Calculated properties

VCr$_2$Se$_2$Te$_4$, 2D form
functional: GGA-PBEsol
lattice constant a: 3.452 Å
lattice constant b: 18.08 Å
mean distance to the nearest neighbour: 2.522 Å
height between the outermost atoms: 3.627 Å
mean distance from Se to its 3 nearest neighbours: 2.438 Å

SnSi$_7$C$_6$Ge$_2$ [Pm, monoclinic], substitutional Fe on the Si site (site 6 of 7), 14.3% Fe doping
functional: WC
density of states within about 0.4 eV of the Fermi level: 0.204 states/eV per atom
spin polarisation near the Fermi level: -26.96 %

CrSi2 [P6422], (0001) surface, 8.5 Å film
functional: r²SCAN
remark: doubtful
work function: 4.22 eV
measured: CrSi2 (P6222): work function 3.7 eV

HfZr3S2Se4Te2, sheet
functional: HSEsol
ionization potential: 5.55 eV

InGaTe$_2$ [I4/mcm, tetragonal], substitutional Sn on the Ga site, on 1 of 8 sublattice sites
functional: GGA-PBEsol
remark: doubtful
substitution energy: 0.80 eV

PdNiSi [P31m, trigonal], neutral Pd-on-Ni antisite defect, calculated in a cell of 27 atoms
functional: GGA-PBE
density of states within about 0.4 eV of the Fermi level: 0.248 states/eV per atom

GaAl$_3$N$_4$ [P$\bar{4}$3m, cubic], neutral H interstitial defect, calculated in a cell of 32 atoms
functional: LDA
largest shift of a host atom: 0.209 Å

theta-alumina, (110) slab, film 8.6 angstroms in thickness
functional: PBE+D3(BJ)
calculated band gap: 3.22 eV
measured: bulk Al2O3 (θ, C2/m): band gap 7.4 eV

Ta$_2$Se$_4$S [Cm, monoclinic]
functional: vdW-DF-cx
remark: doubtful: the cell and its end members may not have kept one structure
energy of mixing from Ta2S5 and Ta2Se5 in the C2/m structure: 3.210 meV/atom

TiMoN [I4$_1$md, tetragonal]
functional: GGA-PBEsol
lowest optical phonon at the zone centre (negative if imaginary): 111.5 cm⁻¹

L10 NiPt [P4/mmm]
functional: GGA-PBE
density of states within about 0.4 eV of the Fermi level: 1.444 states/eV per atom
spin polarisation near the Fermi level: -42.98 %
largest spin moment on one atom: 0.764 μB
measured: Ni0.5Pt0.5 (alloy, Fm-3m): ordered moment 0.28 μB (for Ni, magnetic diffuse neutron scattering)

Cd$_5$MgS$_2$Se$_4$ [P3m1, trigonal]
functional: GGA-PBE
calculated widest gap near the Fermi level: 0.885 eV
calculated gap between filled and empty levels: 0.885 eV